DFT results

tetragonal ScRuBi2O6 (P4/mmm, no. 123) by SevenNet-l3i5 (machine-learned potential) -> softest optical mode frequency at q = 0 (negative if unstable) -265.5 1/cm
rhombohedral HfSrP2 (R-3m, no. 166), under an applied pressure of 2 GPa by PBEsol (remark: without LO-TO splitting) -> highest optical phonon frequency at Γ 334 1/cm
orthorhombic Zr2PbBaO6 (Pmm2, no. 25), +3% strain along [001], no Poisson relaxation by rVV10 -> computed direct gap Eg,dir 3.426 eV
Al5PAs4 (R3m) by PBEsol -> enthalpy of formation -0.46 eV atom⁻¹
rhombohedral Sb2Se2Te (R3m, no. 160), +3% isotropic strain within the (0001) plane by PET-MAD-S 1.6+D3(BJ) (machine-learned potential) -> elastic strain energy 11.29 meV/atom, direction-averaged in-plane stress σip (positive for tension) 2.054 GPa
trigonal Ga2TeSe (P3m1, no. 156) by PET-MAD-S 1.6+D3(BJ) (machine-learned potential) -> bulk modulus B 29 GPa
hexagonal AlSb (aluminium antimonide) (P-6m2, no. 187) by rSCAN -> average DOS within approximately ±0.2 eV of the Fermi level 0.497 states/eV per atom
monoclinic Mo3WS4Se4 (Cm, no. 8), under uniaxial strain of +1.5% in the [001] direction by PBE+D3(BJ) -> volume per atom 18.8 Å^3/atom
rhombohedral Ga2W3Hf3 (R32, no. 155) by PET-OMat-S (machine-learned potential) -> GH 25.68 GPa, isotropic Young's modulus in the Voigt–Reuss–Hill (VRH) scheme 72.92 GPa, elastic stiffness c11 216.5 GPa, elastic stiffness c12 131.7 GPa, elastic stiffness c13 132.4 GPa, elastic stiffness c33 159.7 GPa
bridgmanite (magnesium metasilicate) (Pnma, no. 62) by PBEsol -> enthalpy of formation -2.79 eV atom⁻¹; vs expt.: formation enthalpy -1445.1 kJ/mol (perovskite (orthorhombic), 298 K)
cubic Sn2Pt (Fm-3m, no. 225), constrained to the PtAl2 lattice by PBE (remark: without LO-TO splitting) -> highest optical phonon frequency at Γ 229 1/cm
monoclinic NbTaO5 (Pm, no. 6) by PBEsol -> volume per atom 13.8 Å^3/atom
orthorhombic GeSi3O8 (Pmmm, no. 47), +2.4% isotropic strain within the (001) plane by vdW-DF-cx -> volume per atom 8.8 Å^3/atom
rhombohedral ScAlO3 (scandium orthoaluminate) (R3c, no. 161), +0.8% isotropic strain within the (0001) plane by rigid-ion Morse (force field) -> elastic strain energy 1.914 meV/atom, direction-averaged in-plane stress σip (positive for tension) 3.778 GPa
trigonal Re2Nb (P-3m1, no. 164) by PBEsol+SOC -> average DOS within approximately ±0.2 eV of the Fermi level 0.834 states/eV per atom, average electron speed at the Fermi level 4.885 10⁵ m/s
rhombohedral AlInSc2O6 (R3, no. 146) by r2SCAN -> enthalpy of formation -3.15 eV atom⁻¹
cubic CaCNi3 (Pm-3m, no. 221) by PBE -> calculated density 6.110 g cm⁻³, average nearest-neighbor distance ⟨dNN⟩ 2.143 Å, a-axis length 3.958 Å, mean bond length between the Ca site and its 12 nearest neighbours 2.799 Å
tetragonal SnPb4Se5 (I4/mmm, no. 139), +1.6% isotropic strain within the (001) plane by PBEsol -> (001) out-of-plane strain -0.250 %
rhombohedral Bi2Sb2Se3Te3 (R3m, no. 160) by PBE+D3(BJ) -> volume per atom 29.8 Å^3/atom
NbMoCN (P3m1) by r2SCAN -> average DOS within approximately ±0.2 eV of the Fermi level 0.299 states/eV per atom, average electron speed at the Fermi level 3.388 10⁵ m/s
ilmenite-type TiSnO3 (R-3, no. 148) by r2SCANh -> computed E_gap 1.91 eV; vs expt.: band gap 1.82 eV (powder, diffuse reflectance)
orthorhombic Al3Cu2Ir (Fmm2, no. 42) by PET-OMat-S (machine-learned potential) -> enthalpy of formation -0.28 eV atom⁻¹
rhombohedral GaIn3SbP3 (R3m, no. 160) by PET-OMAD-S (machine-learned potential) (remark: without LO-TO splitting) -> highest optical phonon frequency at Γ 306 1/cm
cubic LiNaSe (F-43m, no. 216), -2.25% isotropic strain within the (001) plane by GLLB-SC -> hole conductivity effective mass (directional harmonic mean) 0.881 mₑ
SrSnTi2O6 (P4/mmm) by PBEsol -> calculated density 5.563 g cm⁻³, average nearest-neighbor distance ⟨dNN⟩ 2.110 Å, a-axis length 3.901 Å, cell parameter along the c axis 7.808 Å, mean bond length between the Ti site and its 6 nearest neighbours 1.951 Å
LiF (lithium fluoride), under uniaxial strain of +0.8% in the [001] direction by PBEsol (remark: doubtful) -> hole conductivity effective mass (directional harmonic mean) 2.586 mₑ
rhombohedral BiNbLi2O6 (R-3, no. 148), +0.75% isotropic strain within the (0001) plane by PBE -> computed E_gap 1.24 eV
rhombohedral Au3Fe3O8 (R32, no. 155), -2% isotropic strain within the (0001) plane by PBE -> volume per atom 12.2 Å^3/atom
orthorhombic tridymite (silicon(IV) oxide) (C222_1, no. 20), under uniaxial strain of +4.5% in the [010] direction by r2SCAN+D3(BJ) -> softest optical mode frequency at q = 0 (negative if unstable) 57.84 1/cm, average high-frequency dielectric constant 2.162, orientationally averaged refractive index in the long-wavelength limit 1.470; vs expt.: unstrained SiO2 (amorphous): electronic permittivity 2.25, refractive index 1.46 (infrared)
trigonal GeSiO4 (P321, no. 150), +2% isotropic strain within the (0001) plane by PBEsol -> conduction-band effective mass 0.59 mₑ
rhombohedral Co3Ag2 (R-3m, no. 166) by PBEsol -> magnetic moment 1.00 μB per atom
orthorhombic Mn2Sr2SiGe (Pmm2, no. 25) by PBEsol -> magnetic moment 1.25 μB per atom